compound  symmetry  case  measured  method  computed band gap [eV]
Mn2FeB2  P4/mbm  (101) surface, 5.1 Å film  -  BEEF-vdW  0.00
Bi2 Ge2 Se5 (0 1 0)  #8  film 8.6 angstroms in thickness  -  HSEsol  0.74
La1 Rh1 Sn2 (0 0 1)  #63  film 9.2 angstroms in thickness  -  DFT (PBEsol)  0.00
O5 S2 Ti2 Y2 (1 0 1)  #139  film 11.1 angstroms in thickness  bulk O5 S2 Ti2 Y2 (I4/mmm): band gap 1.9 eV  HSE06 hybrid DFT  2.13
In2SbTe  P4/mmm  (110) surface, 12.2 Å film  -  r2SCAN meta-GGA  0.00
H2 I1 Na3  -  (100)-oriented film, slab thickness of about 9 Å, indexed in the ordered cell, Na atoms nearest the surface replaced with Ag  -  HSE06 hybrid DFT  3.05
C1 Hf2 In2 Ti4  #139  -  -  HSE06 hybrid DFT  0.00
Au1 Zr8 (1 0 0)  #139  film 9.5 angstroms in thickness  -  HSE06 hybrid DFT  0.00
C1 S2 V2  #164  isolated sheet, 1-layer-thick film  -  HSE06+D3(BJ)  0.00
epsilon1-Cu3Ge  Pmmn  (001) surface, 4.5 Å film  -  HSE06 hybrid DFT  0.00
Ga1 H1 P1 Rb1 (11-20)  #156  film 3.9 angstroms in thickness  -  HSE06 hybrid DFT  2.71
ordered GaSe0.5S0.5  #8  -  -  HISS  2.36
ordered Hf0.5Zr1.5S3 (0 1 0)  #12  film 5.3 angstroms in thickness  -  DFT (PBEsol)  0.00
YScPt2  Fm-3m  (110) surface, 4.8 Å film  -  r2SCAN meta-GGA  0.00
KNa2Au3P2  R-3m  -  -  r2SCANh  0.96
La1 Rh4 Sc5 (1 0 1)  #123  film 12.6 angstroms in thickness  -  r2SCAN+SOC  0.00
In2AsSb  P4/nmm  (100) surface, 8.5 Å film  InAs0.50Sb0.50 (alloy, zinc blende, F-43m): band gap 0.11 eV (film, 5 K, magneto-infrared transmission)  mBEEF  0.00
B2 Fe1 (10-10)  #194  film 7.2 angstroms in thickness  -  r2SCAN meta-GGA  0.00
CsScS2  P63/mmc  (11-20) surface, 3.8 Å film  -  HISS  4.28
Ni1 Ru1 Si1  #62  -  -  v2-sregTM  0.00
Ba2 Ca1 Sr6 (1 0 0)  #12  film 6.2 angstroms in thickness  -  HSE06 hybrid DFT  0.00
As1 Cu1 O4 (1 1 0)  #109  film 9.0 angstroms in thickness  -  PBEsol+U  0.31
CaMgAuIn  C2/m  (110) surface, 4.1 Å film  -  HSE06 hybrid DFT  0.00
Hf1 O4 Sn1  -  (001)-oriented film, slab thickness of about 10 Å, indexed in the ordered cell, O atoms nearest the surface replaced with Se  -  DFT (PBEsol)  0.25